Computed values

| crystal | symmetry | system | functional | remark | result | experiment |
|---|---|---|---|---|---|---|
| FePd | P-6m2 | - | PW91 | - | density of states within about 0.2 eV of the Fermi energy 1.009 states/eV per atom; average Fermi velocity 3.196 10⁵ m/s; spin polarization ratio near the Fermi energy -72.92 %; largest single-site spin moment (m_max) 2.958 μB | FePd (CuAu (L1_0) type, ordered, P4/mmm): ordered moment = 2.9 μB (for Fe, extrapolated to 0 K, neutron diffraction and magnetization) |
| CuZnSe2 | R3m | -2% biaxial strain in the (0001) plane | r2SCAN | - | lattice parameter along the a axis 3.837 Å; c-axis lattice parameter 19.71 Å; calculated density 5.687 g/cm^3; average nearest-neighbor distance ⟨d_NN⟩ 2.379 Å; shortest center-to-vertex distance in the Cu coordination polyhedron 2.358 Å; distance from Cu to its farthest first-shell neighbor 2.396 Å | - |
| Fe7Co5Ni2 | P2/m | - | EAM (force field) | - | volume 11.4 Å³/atom | - |
| CuAu-I-type MnPt | - | - | PBEsol | not the ground state | volume 14.4 Å³/atom | volume = 13.79 Å³/atom (diffraction) |
| MoReS4 | P-3m1, #164 | at 2 GPa | PBE+D3(BJ) | - | (V − V_0)/V_0 -3.351 % | - |
| C3Si5 | Cm, #8 | +0.75% shear strain between [001] and [010] | non-SCC DFTB (tight binding) | - | strain-induced change in total energy 0.571 meV/atom; shear stress 0.617 GPa | - |
| Mg3O4Zn | Cmmm, #65 | -1.6% uniaxial strain along [010] | LAK | - | calculated smallest direct gap 4.200 eV | - |
| HgMg2Te4Zn | Cm, #8 | - | PBE+D3 | - | reciprocal of the direction-averaged inverse hole effective mass 0.309 m_0 | - |
| CdMgS2 | P-6m2, #187 | - | rev-vdW-DF2 | - | volume 26.6 Å³/atom | - |
| Fe3SnC | Pm-3m | - | optB86b-vdW | - | E_form -0.05 eV/atom | - |
| NiPt2Ru | P4/mmm, #123 | - | LAK | - | E_form 0.06 eV/atom | - |
| MgO2Zn | P-4m2, #115 | - | PBE | - | frequency of the lowest Γ-point optical mode (negative values denote imaginary frequencies) 181.3 1/cm | - |
| AlGaPSb | P3m1, #156 | - | PBE | - | single-crystal elastic constant C44 28.01 GPa | - |
| CdI2-type hafnium diselenide | - | at 1 GPa | vdW-DF-cx | doubtful: the gap is so narrow that the bands may be crossed or inverted | calculated band-gap energy 0.12 eV | HfSe2 (1T octahedral layered, P-3m1) at ambient pressure: band gap = 1.13 eV |
| C4GeSi3 | R3m, #160 | - | PBEsol | - | lattice parameter along the a axis 2.934 Å; c-axis lattice parameter 35.09 Å; calculated density 3.902 g/cm^3; average nearest-neighbor distance ⟨d_NN⟩ 1.832 Å | - |
| BiCsF4 | R-3m, #166 | - | LDA | - | calculated smallest direct gap 4.552 eV | - |
| OSeTlY | Pmm2, #25 | +1.6% biaxial strain in the (010) plane | PBEsol | doubtful | reciprocal of the direction-averaged inverse hole effective mass 1.203 m_0 | - |
| MoNaO3 | Pm-3m, #221 | - | PW91 | doubtful | density of states within about 0.2 eV of the Fermi energy 0.220 states/eV per atom | - |
| C6Nb2TaV3 | P-6, #174 | +2.4% shear strain between [11-20] and [1-100] | PBEsol | - | average nearest-neighbor distance ⟨d_NN⟩ 2.037 Å; shortest center-to-vertex distance in the Ta coordination polyhedron 2.223 Å; distance from Ta to its farthest first-shell neighbor 2.227 Å | - |
| AlGaN2 | P3m1, #156 | P3m1 order with 12% unlike pairs | optB86b-vdW | - | calculated band-gap energy 2.48 eV | - |
| Cu3Ni3Sn2 | R3m, #160 | at 1.5 GPa | WC | - | density of states within about 0.2 eV of the Fermi energy 0.457 states/eV per atom | - |
| AuH2Zn | P4/mmm, #123 | - | SCAN | - | volume 12.6 Å³/atom | - |
| CoNiAl2 | P4/mmm | at 3 GPa | rSCAN | - | density of states within about 0.2 eV of the Fermi energy 0.485 states/eV per atom; average Fermi velocity 4.203 10⁵ m/s | - |
| AlGa4InP6 | R3, #146 | -1% biaxial strain in the (0001) plane | PBEsol | - | frequency of the lowest Γ-point optical mode (negative values denote imaginary frequencies) 67.95 1/cm; average high-frequency dielectric constant 10.14; orientationally averaged refractive index in the long-wavelength limit 3.184 | - |